Calculated properties

- Sn2GeSe6 (C2/m, No. 12), two-dimensional crystal, 1 layer: PBE+D3 ionization energy 5.8 eV
- SnSi4C5 (P3m1), neutral Sn vacancy, 40-atom cell: HSE06 hybrid DFT (remark: doubtful: the moment doesn't fit the electron count, so bands are partly filled on this k-mesh) computed gap between filled and empty levels 0.000 eV, net spin moment of the cell 1.5 μB, largest spin moment on one atom 0.383 μB
- AlGa3PAs2Sb (Cm): PET-OMat-S (machine-learned potential) longitudinal speed of sound in a polycrystal 4.889 km/s, transverse speed of sound in a polycrystal 2.860 km/s, elastic Debye temperature 325.1 K
- Zr2Pt3S2Se8 (P-3m1), Cl substituting for S, 1 in 6: MACE-MPA-0 (machine-learned potential) (remark: doubtful: it includes the strain energy of another functional's geometry) substitution energy -0.4 eV
- Hf2CoAuSn2 (R3m), (11-20) surface, 4.4 Å film: MACE-MPA-0 (machine-learned potential) surface energy 1.3 J/m²
- PtPdCd2 (C2/m, No. 12), neutral cadmium on the palladium site (CdPd), 36-atom cell: DFT (PBE) density of states within about 0.4 eV of the Fermi level 0.424 states/eV per atom
- Hf3Ge2 (P4/mbm, No. 127), tin substituting for germanium (SnGe), 1 in 12: LAK density of states within about 0.4 eV of the Fermi level 0.540 states/eV per atom
- ZrSnSe4 (P2/m), sheet, 2 layers: r²SCAN+D3(BJ)+SOC work function 6.1 eV
- MoPb2 (P6222, No. 180), (0001)-oriented surface, 10.1 Å film: PW91 work function 3.5 eV
- tetragonal HfO2, (100)-oriented surface, 10.8 Å film: DFT (PBEsol) (remark: doubtful: the cells may differ in a second way, such as a distortion that only some of them made, so their differences needn't come from the stated change) ionization energy 5.9 eV
- WO3 (Pm-3m, No. 221), neutral vacancy on the tungsten sublattice (VW), 32-atom cell: DFT (PBEsol) net spin moment of the cell 6.001 μB, largest spin moment on one atom 0.700 μB
- PtAl (P4/mmm, No. 123), (110)-oriented surface, 18.1 Å film: DFT-LDA computed band gap 0.0 eV; vs experimental value: bulk PtAl (P213): band gap = 0 eV (a metal, no gap)